Zn4Rh8CdMgSi2 (space group No. 139) was studied in optPBE-vdW, where its density of states within about 0.4 eV of the Fermi energy equals 0.373 states/eV per atom.
InSH (space group Pm) (+2% uniaxial strain along [001]) was studied in DFT (LDA), where its CBM effective mass equals 0.28 m0.
Within DFT-r2SCAN, NbSi2O6 (space group P-31m) (+1.5% uniaxial strain along [0001], other dimensions held) is found to have a density of states within about 0.2 eV of the Fermi energy of 0.661 states/eV per atom, an energy relative to the unstrained structure of 2.459 meV/atom and a uniaxial stress (+ tensile, − compressive) of 6.061 GPa.
Within MACE-MPA-0 (machine-learned potential), bismuth iridate pyrochlore is found to have an E_form of -1.19 eV/atom.
MnBa2Se4 (space group No. 139) was studied in BEEF-vdW (remark: not the ground state), where its net spin moment equals 0.00 μB/atom.
AlZr3P (space group No. 63) was studied in optB86b-vdW (remark: doubtful: it includes the strain energy of another functional's geometry), where its E_form equals -0.76 eV/atom.
C14H14N4O6 (space group No. 2) (at 0.5 GPa) was studied in HSE06+D3, where its calculated direct band gap equals 3.606 eV.
Within MS2, Pb3MoO6 (space group C2/m) (-3% biaxial strain in the (001) plane) is found to have a CBM effective mass of 0.64 m0.
C6H4Br2O2S (space group No. 7) was studied in r2SCAN+rVV10, where its CBM effective mass equals 0.97 m0.
Within DFT-PBEsol, Ga2B2N3As (space group No. 160) is found to have an average volume per atom of 10.6 Å3/atom.
MoV2Se2Te4 (space group No. 156) was studied in DFT-HSE06, where its net spin moment equals 0.22 μB/atom.
C18H14N2S4 (space group No. 14) ((100)-plane biaxial strain: +1%) was studied in r2SCAN+D3(BJ), where its unit-cell edge length a equals 8.403 Å, its lattice parameter b equals 12.94 Å, its length of lattice vector c equals 8.008 Å, its density ρ equals 1.517 g/cm^3, its average nearest-neighbour interatomic distance equals 1.250 Å and its shortest center-to-vertex distance in the S coordination polyhedron equals 1.720 Å. As measured, C18H14N2S4 (P21/c) has a = 8.506, b = 13.054, c = 7.966 Å (295 K, X-ray diffraction, on the paper's own axes).
Pd9MoTa2 (space group No. 123) ((001)-plane biaxial strain: +2.4%) was studied in DFT-PBEsol, where its calculated bandgap equals 0.00 eV.
PdSr2H4 (space group No. 139) was studied in GW (G₀W₀@r2SCAN), where its calculated bandgap equals 1.24 eV.
Within DFT-PBEsol, GaAl3Ru2 (space group No. 5) is found to have an average volume per atom of 13.8 Å3/atom.
Within DFT-PBEsol, Al5P2As2Sb (space group No. 5) is found to have a hole conductivity effective mass (directional harmonic mean) of 0.335 m0, a G_Hill of 39.10 GPa, a polycrystalline Young's modulus (Hill) of 99.54 GPa, an isotropic Poisson ratio (VRH) of 0.273 and a theoretical Vickers hardness (H_v, empirical model) of 5.904 GPa.
Al2Cd2Se3Te2 (space group No. 164) ((0001)-plane biaxial strain: +1.5%) was studied in PET-MAD-S 1.6+D3(BJ) (machine-learned potential), where its energy relative to the unstrained structure equals 3.626 meV/atom and its average in-plane stress (tensile positive) equals 1.418 GPa.
caesium silver bismuth chloride double perovskite (ε_biax = -2.25% in the (001) plane, all other strains zero) was studied in vdW-DF-C09, where its energy relative to the unstrained structure equals 8.251 meV/atom and its average in-plane stress (tensile positive) equals -2.066 GPa.
Within BEEF-vdW, In4AuPdLa12 (space group No. 189) is found to have an average volume per atom of 32.6 Å3/atom.
Cu2SrO2 (space group No. 141) (+0.75% uniaxial deformation along [110]) was studied in DFT-HSE06, where its calculated direct band gap equals 3.252 eV, its hole conductivity effective mass (directional harmonic mean) equals 0.837 m0, its energy relative to the unstrained structure equals 0.080 meV/atom and its uniaxial stress (+ tensile, − compressive) equals 0.438 GPa. As measured, unstrained Cu2SrO2 (I41/amd) has a band gap of 3.3 eV.
Zn2PtMn (space group No. 139) (at 3 GPa) was studied in r2SCAN+rVV10, where its average volume per atom equals 13.6 Å3/atom.
Within SevenNet-l3i5 (machine-learned potential), CuPdAsO (space group No. 129) is found to have a frequency of the lowest Γ-point optical mode (negative values denote imaginary frequencies) of 42.94 1/cm.
Within DFT-PBEsol, Zn4Cd2Se3S3 (space group No. 1) is found to have an E_form of -0.69 eV/atom.
FeCo4Mn (space group P6/mmm) was studied in PET-OMat-S (machine-learned potential) (remark: doubtful: the cell is unstable against strain in DFT), where its elastic stiffness c44 equals 38.46 GPa, its isotropic Poisson ratio (VRH) equals 0.266, its longitudinal wave velocity of the polycrystalline aggregate equals 4.871 km s⁻¹, its polycrystalline transverse sound velocity equals 2.750 km s⁻¹ and its elastic-constant Debye temperature T_D equals 407.5 K.